We ran r²SCAN+rVV10 on BeI2 in No. 122 and found that its heat of formation is -0.64 eV atom⁻¹. As measured, BeI2 (phase not stated) has a formation enthalpy of -192.5 kJ/mol (298.15 K).

When Na2CaO2 in Cc is calculated with DD-r²SCANH, the calculated E_g is 5.64 eV.

When Al2SiCN2 in No. 186 is calculated with r2SCAN, the mass density is 3.25 g/cm3, the formation energy ΔE_cp relative to the most competing phases is 30 meV per atom and the atomization energy per atom is 6.00 eV atom⁻¹.

We ran r²SCAN+U+rVV10 on antifluorite Rb2O and found that its mass density is 4.14 g/cm3. In the lab, it shows a density of 4 g/cm³ (cubic, 298 K).

When HfSe3 in No. 11 is calculated with HSE06, the calculated direct band gap is 1.30 eV.

We ran r2SCAN on NaRhO3 in Pnma and found that its magnetic moment is 0.40 Bohr magnetons per atom.

We ran PBE on Ge in No. 140 and found that its heat of formation is 0.31 eV atom⁻¹.

We ran r2SCAN on CuPd2Fe in No. 139 and found that its heat of formation is -0.17 eV atom⁻¹.

When UPTe in No. 139 is calculated with PBE, the highest magnetic moment on any atom is 1.64 μ_B, the μ_0M is 0.00 T, the absolute spin polarisation at the Fermi level is 0.0 % and the energy by which FM order is favored over the best competing order is -9 meV per magnetic atom. Experimentally, it has an ordered moment of 1.4 μB (UGeTe type, for U) and a saturation moment per atom of 0.4567 μB (5 K, spontaneous moment from easy-axis magnetisation).

When ZrIrSb in F-43m is calculated with r²SCAN+rVV10, the atomic volume is 20.9 Å³/atom.

We ran PBE on NbAgRb2Se4 in No. 70 and found that its magnetic moment is 0.00 Bohr magnetons per atom.

We ran r2SCAN on BaPd5H6 in P3m1 and found that its atomic volume is 11.7 Å³/atom.

When NbYO4 in No. 141 is calculated with r2SCAN, the atomic volume is 14.6 Å³/atom. When NbYO4 (C2/c) is measured, the volume is 12.22 Å³/atom (diffraction).

We ran r2SCAN on FeTi in No. 65 and found that its mass density is 6.47 g/cm3, its formation energy ΔE_cp relative to the most competing phases is 45 meV per atom, its atomization energy per atom is 4.86 eV atom⁻¹ and its DOS at the Fermi level is 0.41 per eV per atom. In experiments on FeTi (CsCl type, Pm-3m), the density is 6.5 g/cm³.

When CsTiBO4 in F-43m is calculated with HSE06, the magnetic moment is 0.00 Bohr magnetons per atom.

We ran PBE on Fe2NaCsO4 in No. 4 and found that its heat of formation is -1.48 eV atom⁻¹.